First-principles data

sillenite-type Bi12SiO20, using the r²SCAN-relaxed structure / B3LYP / calculated smallest direct gap 4.35 eV
spinel CdIn2O4, using the r²SCAN-relaxed structure / r2SCANh / calculated smallest direct gap 2.42 eV
SrHfO3 (Pnma) / DFT (PBEsol) / calculated smallest direct gap 4.18 eV [measured: SrHfO3 (Pnma): band gap = 6.1 eV (film, spectroscopic ellipsometry)]
Na2SO3 (P-3) / HSEsol / calculated smallest direct gap 6.70 eV
rock-salt RbI (Fm-3m) / HSE06 hybrid DFT / calculated smallest direct gap 4.79 eV [measured: band gap = 6.1 eV (rocksalt)]
CsBa2SnS4Cl (P2_1/c), r2SCAN+rVV10 optimized structure / TASK / calculated smallest direct gap 3.71 eV
Aurivillius-phase SrBi2Nb2O9 (Cmc2_1), using the r²SCAN-relaxed structure / DD-r2SCANH with spin-orbit coupling / calculated smallest direct gap 4.19 eV [measured: band gap = 3.43 eV (powder, UV-visible absorption edge)]
SnF4 (I4/mmm) / PBE0 / calculated smallest direct gap 6.77 eV
orthorhombic Cd2SnO4 / PBE0 / calculated smallest direct gap 2.80 eV
beta-RuP4 (P-1), using the r²SCAN-relaxed structure / G0W0 from r2SCAN, plus r2SCAN's shift by spin-orbit coupling / calculated smallest direct gap 1.81 eV [measured: band gap = 0.64 eV (h, triclinic, powder, 400 to 550 K, thermal gap, twice the resistivity activation energy, resistivity vs temperature)]
3R-ZrCl2 (R3m) / PBE0 / calculated smallest direct gap 2.87 eV
cervantite (SbO2) / DFT-LDA / calculated smallest direct gap 2.24 eV [measured: band gap = 3.26 eV (powder, UV-vis absorption at room temperature)]
CuFeS2 (I-42d), on the r2SCAN structure / r2SCANh / calculated smallest direct gap 1.47 eV [measured: CuFeS2 (I-42d): smallest direct gap = 0.76 eV (film, spectroscopic ellipsometry)]
corundum (Al2O3), using the r²SCAN-relaxed structure / LC-ωPBE / calculated smallest direct gap 13.92 eV [measured: band gap = 8.8 eV (α, 300 K)]
KLuW2O8 (C2/c) / HSE06 hybrid DFT / calculated smallest direct gap 5.18 eV
PbFeO(BO3) (Pnma) / r2SCAN0 / calculated smallest direct gap 4.81 eV